PBEsol predicts that SrCaCd4Sb4 [P-3m1] (+0.5% biaxial strain in the (0001) plane) has a density of states at the Fermi level of 0.016 states/eV per atom, an energy relative to the unstrained cell of 0.307 meV/atom and a mean in-plane stress, positive in tension of 0.450 GPa.
PET-OMat-S (machine-learned potential) gives Zn4PtFeMn2 [Pmmm] (+2% axial strain in the [100] direction) a volume of 14 Å³/atom.
PBE predicts that AsAl2BN4 [Pm] has a mean electron effective mass of 0.97 m_e.
LAK gives alpha-cesium lead bromide a hole mass (harmonic mean over directions) of 0.220 m_e. In the lab, CsPbBr3 (Pnma) shows a hole mass of 0.26 m_e (angle-resolved photoelectron spectroscopy).